GGA-PBEsol run on ZrTa₅C₆ (space group P3̄m1, #164), C-site N (N_C) (site 1 of 3), 1/24 substitution finished: unit cell dimension a = 3.163 Å, lattice parameter c = 15.51 Å, average of the 6 shortest interatomic distances from the doping site = 2.275 Å, atomic volume change ΔΩ/Ω0 = -0.226 %
GGA-PBE run on rock-salt yttrium antimonide (remark: doubtful: it includes the strain energy of another functional's geometry) finished: E_f = -1.16 eV/atom; vs measured: formation enthalpy = -53 kcal/mol (NaCl type)
GGA-PBE run on tetragonal scheelite BVO(001) slab, 11.6-Å-thick slab finished: EA = 5.09 eV
GGA-PBEsol run on NiSi (space group Pmmn), (010) surface, 11.5 Å film finished: electron work function = 4.96 eV; vs measured: NiSi (Pnma): work function = 4.82 eV
GGA-PBE run on stannite copper manganese tin sulfide (space group I4̄2m, #121), Cu-site Mg (Mg_Cu), 12.5% Mg-doped finished: density of states within about 0.4 eV of the Fermi energy = 0.183 states/eV per atom, electron spin polarization in an energy window around EF = -23.70 %, total spin moment per cell = 19.03 Bohr magnetons, largest on-site spin moment = 4.065 Bohr magnetons
GGA-PBE run on Ga₂AlAsSb₂ (space group P3m1, #156) (remark: doubtful: it includes the strain energy of another functional's geometry) finished: E_f = -0.21 eV/atom
SevenNet-0 (machine-learned potential) run on FeNi₃ZnAl₃ (space group P4mm, #99) finished: Hill shear modulus = 50.07 GPa, Hill-averaged Young's modulus = 137.1 GPa, c11 = 212.6 GPa, c12 = 163.3 GPa, c13 = 156.1 GPa, c33 = 194.7 GPa
LDA run on ordered InP₀.₇₅Sb₀.₂₅ (space group P4̄3m, #215) finished: volume per atom = 26.6 Å3/atom
GFN1-xTB (tight binding) run on ordered MoS₁.₂₅Se₀.₇₅ (space group Pm, #6) (remark: doubtful: it relaxed to a cell whose proportions differ from the given one's by over 8%) finished: calculated widest gap in the density of states around EF = 0.927 eV, calculated energy gap between occupied and unoccupied states = 0.927 eV
GGA-PBE run on CsCl-type CoTi(110) slab, 10.5-Å-thick slab finished: magnetization M = 0.16 Bohr magnetons per atom
PBE+D3(BJ) run on sodium bismuth sulfide (NaBiS₂) (space group R3̄m, #166), (112̄0) surface plane, 6.0-Å-thick slab finished: EA = 3.97 eV
PET-OMat-S (machine-learned potential) run on manganese(II) telluride (MnTe) (space group Cmcm, #63), Te-site S (S_Te), 1/16 substitution (remark: doubtful) finished: substitution energy = -0.44 eV
LDA run on double perovskite Cs₂AgInF₆(110) slab (space group Fm3̄m, #225), 12.7-Å-thick slab finished: ionization potential = 6.30 eV
r²SCAN run on Ga₄ScAlN₆ (space group Cm, #8), N-site C (C_N) (site 2 of 6), 1/18 substitution finished: substitution energy = 4.29 eV
GGA-PBEsol run on CaF2-type PtGa₂ (remark: doubtful) finished: density of states within about 0.4 eV of the Fermi energy = 0.355 states/eV per atom
GGA-PBEsol run on Sc₃In₂GaN₆ (space group P2/m, #10) finished: energy relative to the composition-weighted average of ScInN₂ and ScGaN₂ in their P2/m forms = 25.92 meV/atom
MACE-MPA-0 (machine-learned potential) run on Ni5AgIn6 (space group Pmmm) finished: E_f = -0.13 eV/atom
GGA-PBEsol run on ordered PbSe₀.₂Te₀.₈ (space group R3̄m, #166) (remark: without LO-TO splitting) finished: highest Γ-point phonon frequency = 130 1/cm
GGA-PBE run on tetragonal silicon disulfide(110) slab, 10.0-Å-thick slab finished: calculated direct band gap = 2.494 eV
SevenNet-0 (machine-learned potential) run on sodium magnesium fluoride (NaMgF₃) (space group Pm3̄m, #221) finished: volume per atom = 12.4 Å3/atom; vs measured: NaMgF3 (Pnma): volume = 11.31 Å³/atom (diffraction)
GGA-PBEsol run on Pb₃Cd₂S₃Te₂ (space group R3m, #160) finished: volume per atom = 26.1 Å3/atom
PBE0 run on ordered Ga₀.₅Al₀.₅As₀.₂₅Sb₀.₇₅ (space group R3m, #160) finished: calculated band gap = 1.69 eV
WC run on potassium hexafluoroplatinate(IV) (K₂PtF₆) (space group P3̄, #147), neutral K vacancy (V_K), 27-atom host supercell, chemical potentials taken from the elemental phases (remark: doubtful: it includes the strain energy of another functional's geometry) finished: E_f = 5.79 eV
GGA-PBE run on AlN (space group Fm-3m), (110) surface, 4.3 Å film finished: electron work function = 4.39 eV; vs measured: AlN (P63mc): work function = 4.7 eV
GGA-PBEsol run on SrMn₂P₂(112̄0) slab (space group P3̄m1, #164), 5.7-Å-thick slab finished: nearest-neighbor distance averaged over all atoms = 2.373 Å, extent of the slab's atomic coordinates along the surface normal = 4.306 Å, separation of the closest pair of atoms = 2.195 Å
LDA run on ordered InAs₀.₅Sb₀.₅ (space group P3m1, #156) (remark: doubtful: it includes the strain energy of another functional's geometry) finished: E_f = -0.09 eV/atom
GGA-PBEsol run on Sr₃TiMoO₈ (space group R3m, #160) finished: volume per atom = 14.8 Å3/atom
MACE-MPA-0 (machine-learned potential) run on GeTiSn₂O₈ (space group R3m, #160) finished: volume per atom = 26.5 Å3/atom
r²SCAN run on PbSb₂Te₄, 2D sheet finished: EA = 4.26 eV
PBE0 run on Li₃SrGaTe₄ (space group P4̄3m, #215), Ga-site Hg (Hg_Ga), 1/4 substitution (remark: doubtful) finished: total spin moment per cell = 1 Bohr magnetons
GGA-PBE run on hafnium mononitride (HfN) (space group P6₃/mmc, #194), neutral O interstitial defect (Oᵢ), supercell size: 36 atoms finished: density of states within about 0.4 eV of the Fermi energy = 0.227 states/eV per atom
GGA-PBE run on TiCrN₂ (space group P4/mmm, #123), neutral Cr vacancy (V_Cr), supercell size: 32 atoms finished: density of states within about 0.4 eV of the Fermi energy = 0.392 states/eV per atom, electron spin polarization in an energy window around EF = 12.81 %, total spin moment per cell = 18.12 Bohr magnetons, largest on-site spin moment = 2.111 Bohr magnetons